According to SCAN, trigonal InAuAgPd3 in P3m1 has a DOS near E_F (about ±0.2 eV) of 0.344 states/eV per atom. At the DFT-PBE level, orthorhombic Ni2GeSi in Pmn21 (+2% biaxial strain in the (001) plane) shows a DOS near E_F (about ±0.2 eV) of 0.266 states/eV per atom. According to WC, rhombohedral GaInPSb in R3m (-1.6% uniaxial strain along [0001]) has a DOS near E_F (about ±0.2 eV) of 0.145 states/eV per atom. According to AM05, trigonal MoNbTa2P4 in P3m1 (+4.5% biaxial strain in the (0001) plane) has a DOS near E_F (about ±0.2 eV) of 0.275 states/eV per atom, a strain-induced change in total energy of 52.95 meV per atom and a mean biaxial stress (tension positive) of 11.96 GPa. According to DFT-PBE, monoclinic Al2CuRh in P2/m has a DOS near E_F (about ±0.2 eV) of 0.337 states/eV per atom, an average v_F of 6.946 10⁵ m/s, a Hill-averaged shear modulus G_H of 57.13 GPa, a Hill Young's modulus E_H of 151.0 GPa, a Hill-averaged Poisson ratio of 0.322 and a longitudinal acoustic velocity (polycrystalline average) of 5.764 km/s. At the SCAN level, rhombohedral ZrHf2CN in R3m (-1.5% biaxial strain in the (0001) plane, other dimensions held) shows a DOS near E_F (about ±0.2 eV) of 0.677 states/eV per atom, a strain-induced change in total energy of 9.340 meV per atom and a mean biaxial stress (tension positive) of -7.015 GPa. At the DFT-PBE level, tetragonal Ga3Cd2CoHo in P-4m2 (+3% biaxial strain in the (001) plane, other dimensions held) shows a DOS near E_F (about ±0.2 eV) of 0.845 states/eV per atom, a spin polarization around the Fermi energy of -36.67 %, a largest atomic spin magnetic moment of 3.551 μ_B, a strain-induced change in total energy of 15.44 meV per atom and a mean biaxial stress (tension positive) of 3.987 GPa. At the revTPSS level, rhombohedral GaAlNd2O6 in R-3 (+1.5% biaxial strain in the (0001) plane) shows a DOS near E_F (about ±0.2 eV) of 1.430 states/eV per atom, a spin polarization around the Fermi energy of 100 % and a largest atomic spin magnetic moment of 2.843 μ_B. At the DFT-PBE level, TaVS5 in Pm (at 1.5 GPa) shows a DOS near E_F (about ±0.2 eV) of 0.437 states/eV per atom. According to DFT (LDA), hexagonal LaSb2As3 in P-6m2 (+1.5% biaxial strain in the (10-10) plane) (remark: doubtful) has a DOS near E_F (about ±0.2 eV) of 0.344 states/eV per atom. At the DFT-PBEsol level, omega-niobium in P6/mmm shows a DOS near E_F (about ±0.2 eV) of 0.923 states/eV per atom, an average v_F of 4.653 10⁵ m/s, a C11 of 267.9 GPa, a C12 of 148.5 GPa, a C13 of 97.01 GPa and a C33 of 383.9 GPa. According to WC, rhombohedral V3S2 in R32 (on the lattice of Ni3S2) has a DOS near E_F (about ±0.2 eV) of 1.039 states/eV per atom. At the PBE+D3(BJ) level, TaSTe in R3m shows a DOS near E_F (about ±0.2 eV) of 0.967 states/eV per atom and an average v_F of 2.188 10⁵ m/s. According to DFT-PBE, Fe3Co3Ga2C in P4mm (at 6 GPa) has a DOS near E_F (about ±0.2 eV) of 0.678 states/eV per atom, a spin polarization around the Fermi energy of -65.27 % and a largest atomic spin magnetic moment of 2.235 μ_B. According to rev-vdW-DF2, monoclinic WVN in Cm has a DOS near E_F (about ±0.2 eV) of 0.749 states/eV per atom. According to optB86b-vdW, tetragonal Ni2Pt2GeSi3 in P4mm (+2% biaxial strain in the (001) plane) has a DOS near E_F (about ±0.2 eV) of 0.289 states/eV per atom. According to PBE+SOC, WC-type niobium nitride has a DOS near E_F (about ±0.2 eV) of 0.116 states/eV per atom. At the DFT-PBE level, CaRuO2Se in P4/mmm (on the lattice of CaRuO2S) shows a DOS near E_F (about ±0.2 eV) of 0.544 states/eV per atom. According to rSCAN, a sheet of WS2 (+1.5% uniaxial strain along a shortest lattice vector) has a DOS near E_F (about ±0.2 eV) of 0.284 states/eV per atom. At the DFT (LDA) level, trigonal MoZrSeSTe2 in P3m1 (on the lattice of WMoSeSTe2) shows a DOS near E_F (about ±0.2 eV) of 0.609 states/eV per atom. According to DFT-PBE, monoclinic HfNbZr2Si4 in Pm has a DOS near E_F (about ±0.2 eV) of 0.401 states/eV per atom. At the DFT-PBE level, monoclinic NbZr2Ta3N3 in Cm (+0.5% biaxial strain in the (001) plane) shows a DOS near E_F (about ±0.2 eV) of 0.334 states/eV per atom. According to DFT-PBEsol, L10 NiFe in P4/mmm has a DOS near E_F (about ±0.2 eV) of 0.620 states/eV per atom, an average v_F of 4.498 10⁵ m/s, a spin polarization around the Fermi energy of -35.24 % and a largest atomic spin magnetic moment of 2.565 μ_B. Measurements on NiFe (alloy, Fm-3m) find an ordered moment of 2.6 μB (for Fe, neutron diffuse scattering). At the DFT (LDA) level, Sr2HfRuO6 in I4/m shows a DOS near E_F (about ±0.2 eV) of 0.302 states/eV per atom, a spin polarization around the Fermi energy of -71.67 % and a largest atomic spin magnetic moment of 1.321 μ_B.